Calculated properties

Q: What does r2SCAN+SOC give for InHg (R-3m, rhombohedral) (under biaxial strain of +1.2% in the (0001) plane)?
A: The N(E) within ~0.2 eV of E_F is 0.431 states/eV per atom, the average electron speed at the Fermi level is 12.63 10⁵ m/s and the half-trace of the in-plane stress tensor (compression negative) is 0.173 GPa.

Task: estimate the PBE result for L12 MnPt3 (Pm-3m).
Answer: magnetic moment per atom 1.05 μB per atom
When MnPt3 (Pm-3m) is measured, the saturation moment per atom is 1.01 μB (Cu3Au type, 0 K, ordered state).

Task: estimate the PBE result for Ho2NiB6P4 (Pbam).
Answer: ΔH_f -0.06 eV atom⁻¹

Task: estimate the GFN1-xTB (tight binding) result for ordered Sn0.125Si0.375Ge0.5 (P-43m, cubic) ((001) plane strained biaxially by +2%, remaining dimensions unchanged).
Answer: lowest Γ-point phonon frequency excluding acoustic modes (imaginary reported as negative) 60.25 cm-1

Task: estimate the r²SCAN result for Mo2CB (R-3m).
Answer: cell volume per atom 10.8 Å³ per atom

Task: estimate the LDA result for Ge3N4 (P31c) (+0.5% biaxial strain in the (0001) plane).
Answer: ε_zz (z normal to the (0001) plane) -0.321 %

Q: What does r2SCAN+D3(BJ)-ATM give for K2Sb2Al2O7 (P-3m1, trigonal) (shear strain of +2.4% between the [1-100] and [0001] directions)?
A: The lowest Γ-point phonon frequency excluding acoustic modes (imaginary reported as negative) is 48.83 cm-1, the direction-averaged optical dielectric constant is 3.042 and the direction-averaged n(0) is 1.744.

Task: estimate the PBEsol+D3(BJ) result for CaB2SnO6 (R-3, rhombohedral) (pressure: 3 GPa).
Answer: computed E_gap 3.94 eV

Q: What does revPBE give for hcp Cu (P63/mmc)?
A: The lowest Γ-point phonon frequency excluding acoustic modes (imaginary reported as negative) is 105.0 cm-1.

Q: What does PBEsol+SOC give for hcp Lu (under biaxial strain of +3% in the (0001) plane)?
A: The N(E) within ~0.2 eV of E_F is 1.743 states/eV per atom and the average electron speed at the Fermi level is 2.889 10⁵ m/s.

Task: estimate the vdW-DF-cx result for Mn3NiLi2O8 (R3m, rhombohedral).
Answer: maximum local spin moment 2.636 μB
Measurements on LiNi0.5Mn1.5O4 (cation-ordered cubic spinel, P4332) find an ordered moment of 2.8 μB (for Mn, 5 K, neutron powder diffraction).

Task: estimate the vdW-DF-C09 result for Ca2SO (P4/mmm, tetragonal).
Answer: ΔH_f -2.64 eV atom⁻¹